First-principles data

crystal	space group	case	method	volume [Å³/atom]	observed
δ-GaSe	P63mc	-2.4% uniaxial strain along [1-100]	r2SCAN+D3(BJ)	24.2	unstrained GaSe (P63mc): volume 24.41 Å³/atom (diffraction)